monoclinic Cs3 Li2 P2 Rb1 (space group Pm) by DFT-HSE06 → mass density 3.356 g/cm3, average nearest-neighbour interatomic distance 3.024 Å, a 6.603 Å, b lattice parameter 6.326 Å, lattice constant c 6.955 Å, angle between the a and c axes of the conventional cell 107.5 degrees
orthorhombic Cs3 Ni2 O4 Rb1 (space group Amm2) by r²SCAN+rVV10 → net spin moment 0.4 μB/atom
rhombohedral In1 S3 Sb1 (space group R3c) by DFT-r2SCAN → effective mass of electrons 2.16 m0
cubic ordered Ba0.75Ca0.25Se (space group Pm-3m) by DFT-PBEsol → volume per atom 33 Å³ per atom
MgPbHg2S4 (space group Cm) by optB88-vdW (remark: doubtful: it includes the strain energy of another functional's geometry) → formation energy -0.6 eV/atom
MgGeO3 ilmenite by rev-vdW-DF2 (remark: without LO-TO splitting) → top zone-centre optical mode 683 cm⁻¹; vs lab value: highest zone-centre phonon = 722 cm⁻¹ (powder, Raman and infrared spectroscopy)
tetragonal Ge2 V2 Y1 (space group I4/mmm) by HSE12s → average DOS within approximately ±0.2 eV of the Fermi level 0.268 states/eV per atom
cubic Bi1 Ir1 Ti6 (space group Pm-3), +1.5% biaxial strain in the (001) plane, other dimensions held by DFT-HSE06 (remark: without LO-TO splitting) → top zone-centre optical mode 336 cm⁻¹
triclinic ordered CaBr3.5Cl0.5 (space group P1) by rVV10 (remark: doubtful: it includes the strain energy of another functional's geometry) → energy relative to the composition-weighted average of CaCl4 and CaBr4 in their P-1 forms 24.20 meV per atom
monoclinic Cl5 F3 Ni2 (space group Cm) by evGW@r²SCAN (remark: not the ground state; doubtful) → theoretical bandgap 1.6 eV
rhombohedral Mg1 Pb3 S5 Sn1 (space group R3m) by DFT-r2SCAN → volume per atom 24 Å³ per atom
triclinic Al1 Ga1 Mg1 S2 Te2 (space group P1) by SevenNet-0 (machine-learned potential) → volume per atom 27 Å³ per atom
monoclinic Cu10 In1 Sn1 (space group C2/m), -2.4% biaxial strain in the (010) plane by DFT (LDA) (remark: doubtful) → average DOS within approximately ±0.4 eV of the Fermi level 0.270 states/eV per atom
Na3AgCl3Br (space group Pm-3m) by DFT-PBEsol → formation energy -1.4 eV/atom
orthorhombic C1 Hf2 N2 Ti2 (space group Imm2) by DFT-r2SCAN → λe-ph 0.748, mean free path le of conduction electrons at room temperature 3.006 nm
trigonal Al2 La1 Pt2 Sc1 (space group P-3m1) by rev-vdW-DF2 → lowest zone-center optical phonon frequency (negative if imaginary) 66.89 cm⁻¹
orthorhombic Al1 Mn2 Si1 (space group Immm) by DFT-HSE06 (remark: doubtful: it relaxed to a cell whose proportions differ from the given one's by over 8%) → theoretical bandgap 0.0 eV
Ruddlesden–Popper Sr3Ti2O7 (space group I4/mmm) by MGGAC → theoretical bandgap 2.6 eV; vs lab value: band gap = 3.44 eV (powder, 295 K, diffuse reflectance)
HfAgCu (space group I4mm) by DFT-HSE06 → formation energy 0.0 eV/atom
trigonal Cd2 Pb4 Se5 Te1 (space group P-3m1) by DSH → theoretical bandgap 0.7 eV
orthorhombic Au1 In1 Mg2 (space group Cmmm) by PET-OMat-S (machine-learned potential) → lowest zone-center optical phonon frequency (negative if imaginary) 17.82 cm⁻¹
trigonal Al1 Li1 S2 (space group P-3m1) by DFT-r2SCAN → effective mass of electrons 0.44 m0
trigonal As1 B3 In1 Sb3 (space group P3m1) by DFT (LDA) → formation energy 0.3 eV/atom
TaMoAu (space group Cmmm) by rSCAN (remark: doubtful: it includes the strain energy of another functional's geometry) → energy relative to the composition-weighted average of Ta2Au and Mo2Au in their Fmmm forms -91.11 meV per atom